At the HSE06 hybrid DFT level, tetragonal barium cobalt nickel arsenide (BaCoNiAs$_{2}$) (I$\bar{4}$m2) (in the unit cell of BaCoNiP$_{2}$) shows an electronic density of states near the Fermi level (within about 0.2 eV) of 0.379 states/eV per atom, an electron spin polarization in an energy window around E$_{F}$ of 26.71 % and a largest atomic spin magnetic moment of 1.657 μB.
At the GGA-PBEsol level, orthorhombic vanadium tantalum niobium carbide (VTaNbC$_{3}$) (Imm2) shows an electronic density of states near the Fermi level (within about 0.2 eV) of 0.436 states/eV per atom, a Voigt–Reuss–Hill shear modulus of 213.9 GPa, an E$_{Hill}$ of 525.5 GPa, an isotropically averaged Drude plasma energy of 6.154 eV, a mean ρ$_{0}$ × λ over crystal directions of 7.830 10⁻¹⁶ Ω m² and a Voigt-Reuss-Hill Poisson ratio ν$_{VRH}$ of 0.229.
According to HLE17, tetragonal intermetallic MnCo$_{2}$Ga$_{3}$ (P4/mmm) (biaxial ε$_{∥}$ = -3.6%, (110) plane) has an electronic density of states near the Fermi level (within about 0.2 eV) of 0.539 states/eV per atom, an electron spin polarization in an energy window around E$_{F}$ of -3.06 % and a largest atomic spin magnetic moment of 3.347 μB.
At the r2SCAN+rVV10+SOC level, hexagonal molybdenum gallium carbide (Mo$_{2}$Ga$_{2}$C) (P6$_{3}$/mmc) shows an electronic density of states near the Fermi level (within about 0.2 eV) of 0.389 states/eV per atom.
At the r2SCAN meta-GGA level, tetragonal intermetallic Mg$_{2}$YAg$_{3}$ (P4/mmm) (in the unit cell of Mg$_{2}$YPd$_{3}$) shows an electronic density of states near the Fermi level (within about 0.2 eV) of 0.494 states/eV per atom, an isotropically averaged Drude plasma energy of 6.170 eV, an in-plane Drude plasma frequency of 6.521 eV, an intraband plasma energy for polarisation parallel to the c axis of 5.399 eV, a mean ρ$_{0}$ × λ over crystal directions of 11.09 10⁻¹⁶ Ω m² and an ab-plane ρ × λ of 10.37 10⁻¹⁶ Ω m².
At the r2SCAN+rVV10 level, Ca2MnO3 (Immm) (on the lattice of Ca2CuO3) shows an electronic density of states near the Fermi level (within about 0.2 eV) of 0.127 states/eV per atom, an electron spin polarization in an energy window around E$_{F}$ of -3.78 % and a largest atomic spin magnetic moment of 3.073 μB.
According to rSCAN, orthorhombic WSi$_{2}$C$_{3}$ (Imm2) has an electronic density of states near the Fermi level (within about 0.2 eV) of 0.379 states/eV per atom.
According to r2SCAN+rVV10, cubic intermetallic RhRuAl$_{2}$ (Fm$\bar{3}$m) (in the unit cell of RhCoAl$_{2}$) has an electronic density of states near the Fermi level (within about 0.2 eV) of 0.235 states/eV per atom and a ⟨v$_{F}$⟩ of 9.509 10⁵ m/s.
At the SOGGA level, tetragonal intermetallic CaMn$_{2}$Bi$_{2}$ (I4/mmm) (under 0.5 GPa pressure) shows an electronic density of states near the Fermi level (within about 0.2 eV) of 0.305 states/eV per atom and a largest atomic spin magnetic moment of 3.553 μB. In experiments on CaMn2Bi2 (trigonal CaAl2Si2-type, P-3m1) at ambient pressure, the ordered moment is 3.85 μB (for Mn, neutron diffraction).
At the r2SCAN-L level, trigonal lutetium carbide (Lu$_{2}$C) (P$\bar{3}$m1) shows an electronic density of states near the Fermi level (within about 0.2 eV) of 0.646 states/eV per atom and a ⟨v$_{F}$⟩ of 2.306 10⁵ m/s.
According to DFT-LDA, HfCo3Zn2 (P4/mmm) (on the lattice of VCo3Zn2) has an electronic density of states near the Fermi level (within about 0.2 eV) of 0.487 states/eV per atom.
At the TPSS level, rhombohedral VHf$_{2}$S$_{3}$Se$_{3}$ (R3) shows an electronic density of states near the Fermi level (within about 0.2 eV) of 0.398 states/eV per atom, an electron spin polarization in an energy window around E$_{F}$ of 84.40 % and a largest atomic spin magnetic moment of 1.254 μB.
According to GGA-PBEsol, trigonal strontium yttrium zinc silicide (SrYZn$_{2}$Si$_{2}$) (P$\bar{3}$m1) has an electronic density of states near the Fermi level (within about 0.2 eV) of 0.478 states/eV per atom, a Voigt–Reuss–Hill shear modulus of 50.22 GPa, an E$_{Hill}$ of 122.0 GPa, an elastic constant C$_{11}$ of 168.5 GPa, an elastic constant C$_{12}$ of 35.00 GPa and an elastic constant C$_{13}$ of 40.60 GPa.
At the HSE06 hybrid DFT level, hexagonal intermetallic Sc$_{3}$Au$_{2}$Sn$_{3}$ (P$\bar{6}$2m) (in the unit cell of Sc$_{3}$Ir$_{2}$Sn$_{3}$) shows an electronic density of states near the Fermi level (within about 0.2 eV) of 0.441 states/eV per atom.
At the r2SCAN meta-GGA level, orthorhombic intermetallic VMo$_{5}$ (Cmmm) shows an electronic density of states near the Fermi level (within about 0.2 eV) of 0.500 states/eV per atom, an isotropically averaged Drude plasma energy of 7.119 eV and a mean ρ$_{0}$ × λ over crystal directions of 8.136 10⁻¹⁶ Ω m².
At the GGA-PBEsol level, ordered ZnS0.25Se0.25Te0.5 (Pmm2) shows an electronic density of states near the Fermi level (within about 0.2 eV) of 0.255 states/eV per atom.
According to rev-vdW-DF2, tetragonal intermetallic LuRuZn$_{2}$ (I4/mmm) has an electronic density of states near the Fermi level (within about 0.2 eV) of 0.384 states/eV per atom and a ⟨v$_{F}$⟩ of 5.995 10⁵ m/s.
According to optB86b-vdW, TiTaWRu3 (P3m1) has an electronic density of states near the Fermi level (within about 0.2 eV) of 1.242 states/eV per atom.
At the HSE06 hybrid DFT level, SrCaPtCu (F-43m) shows an electronic density of states near the Fermi level (within about 0.2 eV) of 0.423 states/eV per atom and a ⟨v$_{F}$⟩ of 6.938 10⁵ m/s.
According to r2SCAN-L, trigonal tantalum niobium molybdenum carbide (TaNbMo$_{2}$C$_{2}$) (P3m1) has an electronic density of states near the Fermi level (within about 0.2 eV) of 0.371 states/eV per atom.
According to r2SCAN meta-GGA, rhombohedral tungsten titanium carbide (WTiC$_{2}$) (R$\bar{3}$m) has an electronic density of states near the Fermi level (within about 0.2 eV) of 0.295 states/eV per atom, a ⟨v$_{F}$⟩ of 6.242 10⁵ m/s, an isotropically averaged Drude plasma energy of 5.652 eV, an in-plane Drude plasma frequency of 6.006 eV, an intraband plasma energy for polarisation parallel to the c axis of 4.870 eV and a mean ρ$_{0}$ × λ over crystal directions of 10.26 10⁻¹⁶ Ω m².
According to HSE12s, BaY (Pmmn) has an electronic density of states near the Fermi level (within about 0.2 eV) of 1.292 states/eV per atom and a ⟨v$_{F}$⟩ of 2.428 10⁵ m/s.
At the GGA-PBEsol level, tetragonal Nb$_{2}$ZrCN$_{2}$ (I4mm) shows an electronic density of states near the Fermi level (within about 0.2 eV) of 0.342 states/eV per atom, a Voigt–Reuss–Hill shear modulus of 162.5 GPa, an E$_{Hill}$ of 410.8 GPa, an elastic constant C$_{11}$ of 527.8 GPa, an elastic constant C$_{12}$ of 291.3 GPa and an elastic constant C$_{13}$ of 121.2 GPa.
At the vdW-DF3-opt2 level, trigonal Sn$_{2}$S$_{2}$SeTe (P3m1) shows an electronic density of states near the Fermi level (within about 0.2 eV) of 0.302 states/eV per atom.
According to r2SCAN+D3(BJ), In4AsBi3 (P-43m) (on the lattice of Ga4AsBi3) has an electronic density of states near the Fermi level (within about 0.2 eV) of 0.014 states/eV per atom.
At the r2SCAN meta-GGA level, trigonal intermetallic Mo$_{3}$Cu$_{2}$Al$_{3}$ (P3m1) shows an electronic density of states near the Fermi level (within about 0.2 eV) of 0.633 states/eV per atom.
According to r2SCAN+SOC, tetragonal intermetallic In$_{2}$PdNi (P4/mmm) (strained +4.5% in shear between [001] and [100]) has an electronic density of states near the Fermi level (within about 0.2 eV) of 0.380 states/eV per atom, a ⟨v$_{F}$⟩ of 8.243 10⁵ m/s, an energy relative to the unstrained structure of 6.279 meV/atom and a shear stress τ of 2.809 GPa.
At the HSE06 hybrid DFT level, orthorhombic intermetallic Ru$_{2}$RhAl$_{3}$ (Cmmm) shows an electronic density of states near the Fermi level (within about 0.2 eV) of 0.303 states/eV per atom.
At the M11-L level, tetragonal intermetallic HfPt$_{5}$Al (P4/mmm) shows an electronic density of states near the Fermi level (within about 0.2 eV) of 0.220 states/eV per atom.
According to DFT-LDA, tetragonal intermetallic Nb$_{2}$Co (I4/mcm) has an electronic density of states near the Fermi level (within about 0.2 eV) of 0.878 states/eV per atom.
At the HSE06 hybrid DFT level, tetragonal intermetallic TiPdPtAu (I$\bar{4}$m2) shows an electronic density of states near the Fermi level (within about 0.2 eV) of 0.295 states/eV per atom and a ⟨v$_{F}$⟩ of 6.276 10⁵ m/s.
At the r2SCAN meta-GGA level, NbNiCuAl (P63mc) shows an electronic density of states near the Fermi level (within about 0.2 eV) of 0.482 states/eV per atom.